BEEF-vdW predicts that CaMgAu2Al (I-4m2) has a volume of 22.2 Å³ per atom.
r²SCAN-L predicts that Hf2MnIr (Fm-3m) has a density of states within about 0.2 eV of the Fermi level of 0.192 states/eV per atom.
SevenNet-l3i5+D3(BJ) (machine-learned potential) predicts that LuOBr (P4/nmm) has a volume of 19.5 Å³ per atom. In the lab, it shows a volume of 19.73 Å³/atom (293 K, diffraction).
r²SCAN predicts that SbSeO (I4/mmm) has a volume of 19.2 Å³ per atom.